First-principles data

Compound & Symmetry & Method & Volume [Å³ per atom] & expt. \\
\hline
Pd5Se2 & C2/c, no. 15 & r2SCAN & 16.4 & - \\
In2S3 & I4_1md, no. 109 & r²SCAN+rVV10 & 29.8 & In2S3 (R-3c): volume 21.83 Å³/atom (diffraction) \\
CuBaSb & P6_3/mmc, no. 194 & r2SCAN & 29.2 & - \\
AlGa2N3 & Imm2, no. 44 & r2SCAN & 11.1 & - \\
BeRh2O4 & Pnma & r2SCAN & 9.7 & - \\
TaFeLaCaO6 & Pc, no. 7 & r2SCAN & 12.5 & - \\
CoY2Si2 & C2/m, no. 12 & r2SCAN & 18.9 & - \\
K2Na3SiP3 & Pnma & r2SCAN & 25.4 & volume 25.05 Å³/atom (diffraction) \\
Sc4GeS2 & Pnma, no. 62 & r2SCAN & 19.0 & - \\
tetragonal ZrF4 & - & r2SCAN & 12.1 & volume 12.04 Å³/atom (293 K, diffraction) \\
Re2W3Ta2 & I4/mmm, no. 139 & PBEsol & 15.8 & - \\
ZrCu4Si2 & P42/mnm & r2SCAN & 13.4 & - \\